Simulation summary

With WC, we obtain for MgZnO2 [P3m1] a calculated E<sub>gap</sub> of 1.60 eV. Experiment gives Mg0.5Zn0.5O (alloy) a band gap of 4.5 eV (film).
With DFT-HSE06, we obtain for wurtzite AsIn [P6<sub>3</sub>mc] a calculated E<sub>gap</sub> of 0.50 eV. Experiment gives AsIn (wurtzite, P63mc) a band gap of 0.48 eV (nanostructure, 10 K, polarized photocurrent spectroscopy).
With DFT-PBEsol, we obtain for the (10-10) surface of AlCu [R-3m] (4.0 Å film) a calculated E<sub>gap</sub> of 0.00 eV. Measurements on bulk AlCu (C2/m) find a band gap of 0 eV (metallic, no gap).
Calculations on a (11-20) slab of hexagonal N<sub>2</sub>NbTi [P-6m2] (8.9 Å thick film) with DFT-PBE yield a calculated E<sub>gap</sub> of 0.00 eV.
With revPBE, we obtain for NaCl-type CdS a calculated E<sub>gap</sub> of 0.33 eV. Experimentally, CdS (phase not stated) has a band gap of 2.5 eV (macroscopic crystal).
Calculations on the (100) surface of HfO2 [P42/nmc] (7.1 Å film) with HSE06@PBE yield a calculated E<sub>gap</sub> of 5.59 eV. When bulk HfO2 (phase not stated) is measured, the band gap is 5.8 eV (approximate value).
With DFT (LDA), we obtain for orthorhombic As<sub>2</sub>GaIn<sub>2</sub>P [Imm2] a calculated E<sub>gap</sub> of 0.00 eV.
Calculations on tetragonal STeZn<sub>2</sub> [P-4m2] with HSE06@PBE yield a calculated E<sub>gap</sub> of 1.84 eV. In the lab, ZnS0.5Te0.5 (alloy) shows a band gap of 2.36 eV.
With rev-vdW-DF2, we obtain for a (111) slab of Ag (4.7 Å thick film) a calculated E<sub>gap</sub> of 0.00 eV. In experiments on bulk Ag (Fm-3m), the band gap is 0 eV (a metal, no gap).
Calculations on a two-dimensional structure of Bi<sub>2</sub>STe<sub>2</sub> with DFT (LDA) yield a calculated E<sub>gap</sub> of 0.76 eV.
With r2SCAN+rVV10, we obtain for zincblende GeSi a calculated E<sub>gap</sub> of 0.73 eV. In the lab, Si0.5Ge0.5 (alloy, amorphous) shows an optical gap of 1.45 eV (film, hydrogenated a-Si,Ge:H, about 50 at.% Ge, glow discharge, Tauc plot).
With DFT-r2SCAN, we obtain for a (10-10) film of AgTiGe (about 12 Å thick (on the ordered crystal's own axes), with Tl for the outermost Ag) a calculated E<sub>gap</sub> of 0.00 eV.
Calculations on MoGeSi [I4mm] with WC yield a calculated E<sub>gap</sub> of 0.00 eV.
Calculations on ZrNiGe2 [Pmn21] with DFT-PBEsol yield a calculated E<sub>gap</sub> of 0.00 eV.
With HSE06@PBE, we obtain for orthorhombic SSeSn [Imma] a calculated E<sub>gap</sub> of 1.05 eV. Experimentally, SSeSn (alloy, P-3m1) has a band gap of 1.59 eV (nanostructure, diffuse reflectance).
With DFT (LDA), we obtain for a (11-20) slab of rhombohedral BiNaTe<sub>2</sub> [R3m] (7.9 Å thick film) a calculated E<sub>gap</sub> of 0.84 eV.
With DFT-r2SCAN, we obtain for a (001) slab of orthorhombic FeTe<sub>2</sub> (3.9 Å thick film) (remark: doubtful) a calculated E<sub>gap</sub> of 0.00 eV. Experimentally, bulk FeTe2 (Pnnm) has a band gap of 0.35 eV (electrical transport).
With SCAN, we obtain for triclinic HfO<sub>8</sub>Ti<sub>2</sub>Zr [P-1] a calculated E<sub>gap</sub> of 2.45 eV.
Calculations on a sheet of alpha-PtO2 [P-3m1] (4 layers) with DFT (LDA) yield a calculated E<sub>gap</sub> of 1.31 eV. When PtO2 (P-3m1) is measured, the band gap is 1.3 eV (film, optical).
With DFT-r2SCAN, we obtain for orthorhombic TiW [Cmmm] a calculated E<sub>gap</sub> of 0.00 eV.
With HSE06@PBE, we obtain for Cd4SnSiO8 [C2/m] a calculated E<sub>gap</sub> of 1.81 eV.
With vdW-DF-cx, we obtain for rhombohedral AsCdHgI [R3m] a calculated E<sub>gap</sub> of 0.00 eV.
With PBE0@PBE, we obtain for monoclinic Al<sub>4</sub>Ga<sub>4</sub>InN<sub>10</sub>Y [Pm] a calculated E<sub>gap</sub> of 3.03 eV.
Calculations on a two-dimensional structure of AlGa<sub>4</sub>In<sub>7</sub>Se<sub>10</sub>Te<sub>2</sub> with DFT-HSE06 yield a calculated E<sub>gap</sub> of 2.36 eV.
With GW (G0W0 from PBE), we obtain for NaLiNb2O6 [R3] a calculated E<sub>gap</sub> of 4.62 eV.
With DFT-r2SCAN, we obtain for face-centered cubic Cs a calculated E<sub>gap</sub> of 0.00 eV. Experiment gives Cs (phase not stated) a band gap of 0 eV (metallic, no gap).
Calculations on orthorhombic AlB<sub>2</sub>Re<sub>2</sub> [Cmmm] with DFT (LDA) yield a calculated E<sub>gap</sub> of 0.00 eV.
With DFT (LDA), we obtain for the (11-20) surface of AgInSSe [R3m] (7.7 Å film) a calculated E<sub>gap</sub> of 1.08 eV.
Calculations on a (100) slab of orthorhombic Al<sub>3</sub>As<sub>3</sub>Ga<sub>2</sub>P<sub>2</sub> [Imm2] (6.0 Å thick film) with DFT-PBE yield a calculated E<sub>gap</sub> of 0.40 eV.
Calculations on a sheet of Sb2SSeTe [R3m] (2 layers) with r2SCAN+rVV10 yield a calculated E<sub>gap</sub> of 0.64 eV.
With HSE06@PBE, we obtain for trigonal As<sub>3</sub>Br<sub>2</sub>Ca<sub>6</sub>Cl [P31m] a calculated E<sub>gap</sub> of 2.42 eV.
Calculations on a (11-20) slab of trigonal C<sub>2</sub>SiSn [P3m1] (6.7 Å thick film) with PBE0@PBE yield a calculated E<sub>gap</sub> of 2.14 eV.